First-principles data

WTeO6 in P21 was studied in r²SCAN, where its volume equals 13.0 Å³ per atom.

Ni3Cu2Ag3Sn4 in P2/m was studied in GGA-PBE, where its volume equals 17.7 Å³ per atom.

In experiments on LiTaO3 (R3c), the volume is 10.56 Å³/atom (diffraction). Within MACE-MPA-0 (machine-learned potential), LiTaO3 (lithium metatantalate) in P4/mbm is found to have a volume of 11.7 Å³ per atom.

When Li (Im-3m) is measured, the volume is 21.61 Å³/atom (293 K, diffraction). Within GGA-PBEsol, bcc metallic lithium is found to have a volume of 20.4 Å³ per atom.